As measured, Al2O3 (α (sapphire), R-3c) has a band gap of 8.8 eV. Calculations on rhombohedral Al2O3 (R3m, No. 160) with PBE+D3(BJ) yield a theoretical E_g^dir of 4.215 eV.
Calculations on orthorhombic HfMoN (Pmn21, No. 31) with PET-OMAD-S (machine-learned potential) yield a lowest optical-branch frequency at the BZ center (negative for an imaginary mode) of 112.2 cm⁻¹.
Calculations on tetragonal ordered Ba0.5Sr0.5HfO3 (P4/mmm, No. 123) (-3% biaxial strain in the (001) plane) with DFT-r2SCAN yield a volume of 14 A^3/atom.
Calculations on SnSiO4 (Pc) with TPSS yield a formation energy of -2.1 eV/atom.
Calculations on monoclinic ordered Hf0.25Zr0.5Ti0.25O2 (P2/m, No. 10) (+1% biaxial strain in the (001) plane) with DFT-r2SCAN yield a maximum first-shell bond length around hafnium of 2.092 Å and an ε_⊥ (normal to the (001) plane) of -1.242 %.
With WC, we obtain for orthorhombic CoPd2Si6 (Immm, No. 71) (at 2.5 GPa) a DOS near E_F (about ±0.2 eV) of 0.205 states/eV per atom.
Calculations on monoclinic TiNb4CN4 (C2/m, No. 12) with PET-OMat-S (machine-learned potential) yield a lowest optical-branch frequency at the BZ center (negative for an imaginary mode) of 101.8 cm⁻¹.
With PW91, we obtain for CoCu (P-6m2) (-2.4% biaxial strain in the (11-20) plane) a net magnetization of 0.8 Bohr magnetons per atom.
Calculations on tetragonal ordered Hf0.5Zr0.5GeO4 (I-4m2, No. 119) with HSE06@PBE yield a theoretical energy band gap of 6.0 eV.
Calculations on trigonal Te (P3121, No. 152) (+2% biaxial strain in the (0001) plane) with PET-OMat-S (machine-learned potential) yield an E_strained − E_unstrained of 1.480 meV per atom and a half-trace of the in-plane stress tensor (compression negative) of 0.294 GPa.
With DFT-PBEsol, we obtain for tetragonal Sr2ZrTaO6 (P4/mmm, No. 123) a ρ of 6.653 g/cm³, an avg. NN distance r_NN of 2.192 Å, a lattice constant a of 4.077 Å, a c of 8.159 Å and a mean distance d_avg of the 6 nearest atoms from the Ta site of 2.022 Å.
Calculations on rhombohedral ordered Si0.5Ge2.5N4 (R-3m, No. 166) with SevenNet-l3i5 (machine-learned potential) yield a formation energy of -0.1 eV/atom.
Measurements on unstrained HfN (Fm-3m) find a volume of 11.53 Å³/atom (diffraction). Calculations on rock salt HfN (+1% biaxial strain in the (001) plane) with DFT (LDA) yield a volume of 11 A^3/atom.
Calculations on monoclinic ordered Hf0.5Zr0.5S2 (P21/m, No. 11) with DFT-PBEsol yield a theoretical energy band gap of 0.8 eV.
With DFT-PBEsol, we obtain for rhombohedral SrBi2TiO6 (R32, No. 155) a volume of 16 A^3/atom.
With DFT-r2SCAN, we obtain for trigonal GeTiO4 (P312, No. 149) (+1% biaxial strain in the (0001) plane, other dimensions held) an avg. NN distance r_NN of 1.752 Å, a min. Ge–1NN distance of 1.723 Å and a maximum first-shell bond length around germanium of 1.740 Å.